Calculated properties

Crystal  Space group  System  Functional  Calculated E_gap [eV]  experimental value
Pt₂CuZn (100)  I4/mmm  7.9 Å thick layer  r2SCAN+SOC  0.0  -
Ba₃GeO (001)  Pnma  11.2 Å thick layer  r2SCAN+D3(BJ)  0.2  bulk Ba3GeO (orthorhombic inverse perovskite, Pnma): band gap = 0.58 eV (ceramic, 300 K, diffuse reflectance)
Au₃TaSe₃S  R3m  -  M06  1.9  -
Pt₆Pd₅Ga  Immm  -  r²SCAN  0.0  -